Computed values

SevenNet-l3i5 (machine-learned potential) run on rhombohedral Mg2Zn3Se4Te (R3m) finished: B_0 = 47 GPa
PET-OMat-S (machine-learned potential) run on cubic ZrIrNiAl (F-43m) finished: B_0 = 178 GPa
GGA-PBEsol run on tetragonal Cd5SSe4 (I-4) finished: B_0 = 54 GPa
PET-MAD-S 1.6 (machine-learned potential) run on MoIr5 (C2/m) finished: B_0 = 273 GPa
EAM (force field) run on rhombohedral MgZr3 (R-3m) finished: B_0 = 86 GPa
GGA-PBEsol run on tetragonal TaRu3Al2 (P4/mmm) finished: B_0 = 237 GPa
SevenNet-l3i5 (machine-learned potential) run on trigonal Pd7Ag2 (P-31m) finished: B_0 = 150 GPa
BEEF-vdW run on rock-salt SnTe (Fm-3m) finished: B_0 = 37 GPa; vs lab value: bulk modulus 37.8 GPa (isotropic average of measured elastic constants)
GGA-PBEsol run on tetragonal Ag2ZnCl4 (I-4) finished: B_0 = 13 GPa
MACE-MPA-0 (machine-learned potential) run on trigonal Pt2PTe3 (P-3m1) finished: B_0 = 24 GPa
PET-OMat-S (machine-learned potential) run on orthorhombic Fe2Ni3Al3 (Amm2) finished: B_0 = 166 GPa
PET-MAD-S 1.6 (machine-learned potential) run on cubic Lu4Se3S (Pm-3m) finished: B_0 = 90 GPa
PET-MAD-S 1.6 (machine-learned potential) run on orthorhombic MoPd5 (Cmmm) finished: B_0 = 175 GPa
r²SCAN+rVV10 run on PbGeSe2 (Cm) finished: B_0 = 28 GPa
GGA-PBEsol run on orthorhombic Ca3Zn (Pnma) finished: B_0 = 24 GPa
MACE-MPA-0 (machine-learned potential) run on orthorhombic Lu5ScZn5Si (Cmm2) finished: B_0 = 67 GPa
GGA-PBEsol run on ZrTiNbSb (I4/mmm) finished: B_0 = 133 GPa
GGA-PBEsol run on GaSiO3 (P-31m) finished: B_0 = 149 GPa
MACE-MPA-0 (machine-learned potential) run on triclinic Co4Cu3PtNi6 (P1) finished: B_0 = 186 GPa
GGA-PBEsol run on trigonal Ba2SH2 (P-3m1) finished: B_0 = 37 GPa
MACE-MPA-0 (machine-learned potential) run on Hf3TiNb2CoSb2 (Amm2) finished: B_0 = 151 GPa
MACE-MPA-0 (machine-learned potential) run on monoclinic MoInO4 (C2/c) finished: B_0 = 125 GPa
MACE-MPA-0 (machine-learned potential) run on rhombohedral PdNi6 (R-3m) finished: B_0 = 206 GPa
SevenNet-l3i5 (machine-learned potential) run on monoclinic V4Cr5 (C2/m) finished: B_0 = 237 GPa
GGA-PBEsol run on monoclinic Ti2CSn (C2/m) finished: B_0 = 141 GPa; vs lab value: Ti2CSn (211 MAX phase, hexagonal, P63/mmc): bulk modulus 152 GPa (powder, 300 K, high-pressure synchrotron XRD in DAC)
GGA-PBEsol run on Ni7Cu2 (P-62m) finished: B_0 = 211 GPa
SevenNet-l3i5 (machine-learned potential) run on monoclinic MgHgZn2S4 (Cm) finished: B_0 = 58 GPa
MACE-MPA-0 (machine-learned potential) run on tetragonal Ti8TaWCo6 (I4/mmm) finished: B_0 = 164 GPa
GGA-PBEsol run on orthorhombic Cu2Al4AsPSe4 (C222) (remark: doubtful: it relaxed to a cell whose proportions differ from the given one's by over 8%) finished: B_0 = 75 GPa
GGA-PBEsol run on tetragonal WRu3 (I4/mmm) finished: B_0 = 339 GPa
GGA-PBEsol run on rhombohedral KBiSTe (R3m) finished: B_0 = 33 GPa
DFT-LDA run on InSbS (C2/m) finished: B_0 = 21 GPa